Simulation summary

rhombohedral HgZnSeTe (space group R3m) was studied in PBE+D3, where its average volume per atom equals 23 Å³ per atom.
Within DFT (PBE), Cd2ZnS3 (space group I-4m2) is found to have a bulk elastic modulus of 58 GPa.
Within DFT (PBE), monoclinic Mo<sub>2</sub>SiGe<sub>3</sub> (space group Pm) (pressure: 15 GPa) is found to have a density of states within about 0.4 eV of the Fermi energy of 0.123 states/eV per atom.
trigonal PbHgS<sub>2</sub> (space group P3m1) was studied in optB88-vdW, where its average volume per atom equals 32 Å³ per atom.
Within DFT (PBEsol), orthorhombic In<sub>3</sub>Ga (space group Cmmm) ((100) plane strained biaxially by -3%) is found to have a density of states within about 0.2 eV of the Fermi energy of 0.427 states/eV per atom and a mean in-plane normal stress in the tension-positive convention of -1.773 GPa.
cubic Li<sub>5</sub>BiO (space group F-43m) was studied in r2SCAN meta-GGA, where its hole eff. mass (directional harmonic avg.) equals 0.188 m0.
ZrTiI8 (space group C2) (-1.5% biaxial strain in the (100) plane) was studied in HSE06 hybrid DFT, where its computed lowest direct bandgap equals 2.015 eV.
Within SevenNet-l3i5+D3(BJ) (machine-learned potential), Zr2S3Se (space group P3m1) (remark: without LO-TO splitting) is found to have a highest Γ-point phonon frequency of 363 cm⁻¹.
monoclinic HfZrSi<sub>2</sub> (space group P2<sub>1</sub>/m) ((001) plane strained biaxially by +1%) was studied in optB86b-vdW, where its density of states within about 0.2 eV of the Fermi energy equals 0.238 states/eV per atom, its energy difference ΔE with respect to the unstrained lattice equals 2.895 meV atom⁻¹ and its mean in-plane normal stress in the tension-positive convention equals 2.692 GPa.
Within DFT (PBE), tetragonal BaO2 (space group I4/mmm) (remark: without LO-TO splitting) is found to have a highest Γ-point phonon frequency of 881 cm⁻¹. As measured, BaO2 (I4/mmm) has a highest zone-centre phonon of 843 cm⁻¹ (powder, Raman).
Within PW91, gamma′-Fe<sub>4</sub>N (space group Pm-3m) (AFM stacking of FM (111) layers) is found to have a magnetization M of 0.0 Bohr magnetons per atom. When Fe4N (Pm-3m) is measured, the saturation moment per atom is 1.8 μB (approximate, magnetometer).
Within GFN1-xTB (tight binding), rhombohedral Al<sub>4</sub>NPAs<sub>2</sub> (space group R3m) is found to have a bulk elastic modulus of 72 GPa.
Within PET-OMAD-S (machine-learned potential), TiPN3 (space group Amm2) is found to have a heat of formation of -1.0 eV atom⁻¹.
wurtzite AlN (space group P63mc) (-1% uniaxial strain along [11-20]) was studied in MEAM (force field) (remark: without LO-TO splitting), where its highest Γ-point phonon frequency equals 813 cm⁻¹. Measurements on AlN (F-43m) find a highest zone-centre phonon of 646 cm⁻¹ (film, infrared spectroscopic ellipsometry).
KCdSb (space group P4/nmm) (+3% biaxial strain in the (001) plane, other dimensions held) was studied in PBE0, where its computed E<sub>g</sub> equals 0.0 eV.
orthorhombic FeCo<sub>2</sub>Sn<sub>3</sub> (space group Cmmm) ([100] axis strained uniaxially by -0.5%) was studied in DFT (PBEsol), where its magnetization M equals 0.3 Bohr magnetons per atom.
tetragonal K<sub>2</sub>NiO<sub>2</sub> (space group I4/mmm) ((001) plane strained biaxially by -1%) was studied in DFT (PBEsol), where its average volume per atom equals 19 Å³ per atom. In experiments on unstrained K2NiO2 (I4/mmm), the volume is 20.06 Å³/atom (diffraction).
B-phase VO<sub>2</sub> (in the unit cell of TiO<sub>2</sub>) was studied in DFT (PBEsol), where its magnetization M equals 0.3 Bohr magnetons per atom.
Within GW (G0W0@PBE), w-BN (space group P63mc) (+2% biaxial strain in the (0001) plane) is found to have a computed lowest direct bandgap of 9.834 eV. When BN (hexagonal (h-BN), P63/mmc) is measured, the smallest direct gap is 6.45 eV (film, doped, 300 K, photocurrent excitation spectroscopy).
orthorhombic perovskite NaTaO<sub>3</sub> (space group Pnma) was studied in DFT (PBE), where its wavenumber of the lowest-lying optical phonon at the Brillouin zone centre (negative if imaginary) equals 53.92 cm⁻¹, its relative permittivity ε<sub>r</sub> (electronic contribution, averaged over directions) equals 5.283 and its directionally averaged long-wavelength refractive index equals 2.299.
tetragonal GdYNi<sub>2</sub>P<sub>8</sub> (space group I4/mmm) was studied in PBE+U, where its average volume per atom equals 19 Å³ per atom.
hexagonal ZrNiCu (space group P-62m) ([1-100] axis strained uniaxially by +1.5%) was studied in r2SCAN meta-GGA, where its density of states within about 0.2 eV of the Fermi energy equals 0.688 states/eV per atom, its energy difference ΔE with respect to the unstrained lattice equals 0.946 meV atom⁻¹ and its tension-positive uniaxial stress equals 1.403 GPa.
tetragonal TaCo<sub>2</sub>Al (space group P4/mmm) (AFM stacking of FM (001) layers) was studied in DFT (PBEsol), where its magnetization M equals 0.0 Bohr magnetons per atom. As measured, TaCo2Al (Fm-3m) has a saturation moment per atom of 0.375 μB.
Within PET-OMat-S (machine-learned potential), orthorhombic CoNi<sub>3</sub>B<sub>2</sub> (space group Fmm2) ([001] axis strained uniaxially by +1%) is found to have an average volume per atom of 9 Å³ per atom.
Hf3Cu4As2 (space group P-62m) was studied in r2SCAN meta-GGA, where its average volume per atom equals 15 Å³ per atom.
Li2ZrMoO6 (space group R3) (at 5 GPa) was studied in DFT (PBE) (remark: doubtful), where its electron effective mass m* equals 1.46 m0.
hexagonal VCoGe (space group P6<sub>3</sub>/mmc) (in the unit cell of MnCoGe) was studied in r2SCAN meta-GGA, where its density of states within about 0.2 eV of the Fermi energy equals 0.866 states/eV per atom, its near-E<sub>F</sub> spin polarization equals 16.71 % and its maximum site-projected spin moment equals 0.473 μB.
Within vdW-DF, Ti3ReSe8 (space group P-6m2) (at 0.5 GPa) is found to have an average volume per atom of 24 Å³ per atom.
Within PET-OMat-S (machine-learned potential), Sn3Ge4Se7 (space group C2/m) (remark: without LO-TO splitting) is found to have a highest Γ-point phonon frequency of 162 cm⁻¹.
ScAlN2 (space group R3m) (+1.5% biaxial strain in the (10-10) plane) was studied in WC (remark: doubtful), where its hole eff. mass (directional harmonic avg.) equals 2.181 m0.
Within DFT (PBEsol), K2BiNbO6 (space group P4/mmm) (on the lattice of K2TaNbO6) (remark: doubtful) is found to have a density of states within about 0.2 eV of the Fermi energy of 0.059 states/eV per atom.
Within PBE0@PBE, a 2D form of BiSb<sub>3</sub>S<sub>6</sub> (in-plane uniaxial ε = +2%, ⊥ shortest lattice translation, other dimensions kept constant) is found to have a computed lowest direct bandgap of 2.977 eV.